Benchmark for Sm9Sb5O5 (P4/n)

### Volume
| source | value | notes |
|---|---|---|
| DFT (r2SCAN) | 24.2 Å³/atom | calculated |
| lab | 23.80 Å³/atom | 296 K, diffraction |